Crystal & Symmetry & Case & Functional & Remark & Result & lab value \\
\hline
Al2GaP3 & P3m1 & at 1.5 gigapascals & PET-MAD-S 1.6 (machine-learned potential) & - & mean lattice thermal conductivity at 300 K 54.11 W/(m K); lattice thermal conductivity across the c axis at 300 K 61.23 W/(m K); lattice thermal conductivity along the c axis at 300 K 39.88 W/(m K); mean lattice thermal conductivity at 300 K with a single isotope of each element 55.49 W/(m K) & - \\
NaLiCo2O4 & R-3m & 2 + 2 superlattice & r²SCAN & - & mean lattice thermal conductivity at 300 K 26.82 W/(m K); lattice thermal conductivity across the c axis at 300 K 36.99 W/(m K); lattice thermal conductivity along the c axis at 300 K 6.488 W/(m K); mean lattice thermal conductivity at 300 K with a single isotope of each element 27.14 W/(m K) & - \\
Hg2Cd3Te5 & I-4m2 & - & PBEsol & doubtful: two programs disagree under PBEsol & mean lattice thermal conductivity at 300 K 1.751 W/(m K); lattice thermal conductivity across the c axis at 300 K 1.925 W/(m K); mean lattice thermal conductivity at 300 K with a single isotope of each element 1.758 W/(m K) & - \\
LiAlO2 & P3m1 & - & PET-OMAD-S (machine-learned potential) & - & mean lattice thermal conductivity at 300 K 26.28 W/(m K); lattice thermal conductivity across the c axis at 300 K 31.34 W/(m K); lattice thermal conductivity along the c axis at 300 K 16.16 W/(m K); mean lattice thermal conductivity at 300 K with a single isotope of each element 27.05 W/(m K) & LiAlO2 (P41212): thermal conductivity 13.5 W/(m K) (300 K, experimental value quoted from Ortiz et al.) \\